First-principles data

According to r²SCAN, ZrV2Te4 (space group Cm) has a cell volume per atom of 26.2 Å^3/atom.
According to GGA-PBEsol, Ge3Ru8SnZr4 (space group Pm-3m, cubic) has a heat of formation of -0.61 eV/atom.
At the GGA-PBEsol level, Fe13Ge3 (space group Pm-3m) (+1.5% uniaxial strain along [110], other dimensions held) shows a DOS within ~0.4 eV of EF of 0.959 states/eV per atom, a spin polarization near the Fermi level of -6.50 %, a largest atomic spin magnetic moment of 2.497 μB, an E_strain of 2.536 meV/atom and a uniaxial tensile stress (negative in compression) of 4.878 GPa.
According to HSE, MgPb2S4Zn (space group Pm, monoclinic) has an average S-site bond length (first coordination sphere) of 2.523 angstrom.
At the GGA-PBEsol level, Ca2Cu2Zn (space group Immm, orthorhombic) shows a cell volume per atom of 20.0 Å^3/atom.
According to DD-RSH-CAM, Mn2O8Sr (space group P-3m1, trigonal) has a theoretical Eg of 4.76 eV.
At the r²SCAN level, Al3As7B2In2 (space group R3m, rhombohedral) shows a reflectance R at λ = 589 nm of 33.01 %, a n at 589 nm of 3.637, an optical constant k at λ = 589 nm of 0.462, a n at 193 nm of 1.384 and an optical constant k at λ = 193 nm of 2.702.
At the r²SCAN level, Ba2BiNbO6 (space group P-1, triclinic) (remark: doubtful) shows a harmonic average of the effective mass of holes over crystal directions of 0.397 m₀.
According to DD-RSH-CAM, CdTe (space group P42/mnm, tetragonal) has a theoretical Eg of 1.69 eV. In experiments on CdTe (F-43m), the band gap is 1.56 eV (bulk).
According to r²SCAN, PbHfO3 (space group I4/m) has a cell volume per atom of 16.9 Å^3/atom. In experiments on PbHfO3 (Pbam), the volume is 13.97 Å³/atom (diffraction).
At the rev-vdW-DF2 level, SSe2 (space group P21, monoclinic) (2 GPa) shows a me* of 0.28 m₀.
According to PBEsol+DMFT, CoPd (space group R-3m, rhombohedral) (6 GPa) has a maximum PM-phase persistent d-shell moment of 1.830 μB and a largest instantaneous d-shell magnetic moment of 1.944 μB.
According to r²SCAN, Hg3Pb4S6Se (space group R3m, rhombohedral) has a me* of 0.14 m₀.
At the HSE06+D3(BJ) level, C4H5N3O5 (space group P-1, triclinic) shows a theoretical Eg^dir of 3.881 eV.
At the BEEF-vdW level, Li4Nb4O7S (space group Cm, monoclinic) shows a harmonic average of the effective mass of holes over crystal directions of 0.758 m₀.
At the r²SCAN level, Ag2Pd5S (space group I4mm, tetragonal) shows an elastic constant C33 of 218.8 GPa, an elastic constant C44 of 28.23 GPa and a VRH Poisson's ratio of 0.382.
At the HSE03 level, FeHfPd6 (space group P4/mmm, tetragonal) (remark: not the ground state) shows a theoretical Eg of 0.00 eV.
At the GGA-PBEsol level, Mg5Sn3 (space group P4/mmm) shows a heat of formation of -0.13 eV/atom.
According to r²SCAN, HfCoSi (space group Pnma) (+1.8% shear strain between [001] and [100]) has a theoretical Eg of 0.00 eV.
At the r²SCAN level, CdPb2SnTe4 (space group R3m, rhombohedral) (R3m-ordered, unlike-pair fraction 30%) shows a calculated density of 7.390 g/cm3, an average nearest-neighbor distance of 3.160 angstrom, an a of 4.516 angstrom and a unit-cell parameter c of 88.24 angstrom.
At the DFT-LDA level, Bi2HfP2Ti3 (space group P3m1, trigonal) shows a DOS within ~0.2 eV of EF of 0.367 states/eV per atom, a VRH shear modulus G of 71.68 GPa, a Young's modulus (Voigt–Reuss–Hill average) of 180.2 GPa, an elastic constant C11 of 190.2 GPa, an elastic constant C12 of 81.86 GPa and an elastic constant C13 of 93.64 GPa.
At the PET-OMat-S (machine-learned potential) level, Br4Rb2S (space group I4/mmm, tetragonal) shows a cell volume per atom of 40.2 Å^3/atom.
According to HLE17, Co8Pt (space group I4/mmm) (+1% uniaxial strain along [110]) has a DOS within ~0.2 eV of EF of 0.778 states/eV per atom, a spin polarization near the Fermi level of -73.27 % and a largest atomic spin magnetic moment of 1.777 μB.
At the DFT-LDA level, P2Pt5Y2 (space group P4/mmm, tetragonal) (with the lattice vectors of Y2Rh5P2) shows a theoretical Eg of 0.00 eV.
At the rSCAN level, Cs2ScTe4Y (space group P-3m1, trigonal) shows a harmonic average of the effective mass of holes over crystal directions of 0.418 m₀.
According to r²SCAN, GePd3SiTi (space group P-6m2, hexagonal) has a heat of formation of -0.44 eV/atom.
At the GGA-PBEsol level, As4Pt4Zr3 (space group I-42m, tetragonal) shows a me* of 0.13 m₀.
At the GGA-PBEsol level, AgCNSe (space group Pnnm, orthorhombic) shows a theoretical Eg^dir of 1.773 eV.
According to M08-SO, ordered In0.6Al0.4P (space group R3m, rhombohedral) has a theoretical Eg^dir of 3.931 eV and a median energy of optical transitions of 6.971 eV. Measurements on In0.6Al0.4P (alloy, P63mc) find a band gap of 2.23 eV (nanostructure, 300 K, photoluminescence).
At the PET-OMat-S (machine-learned potential) level, MoPt3Si5 (space group P3m1, trigonal) (remark: without LO-TO splitting) shows a highest Γ-point phonon frequency of 364 cm-1.
At the rVV10 level, C18H10S4 (space group P-1, triclinic) (remark: doubtful: the cell isn't fully relaxed) shows a bulk modulus B of 15 GPa.
According to r²SCAN, NbO6Si2 (space group P-31m, trigonal) (+0.75% [0001] uniaxial strain) has a cell volume per atom of 9.2 Å^3/atom.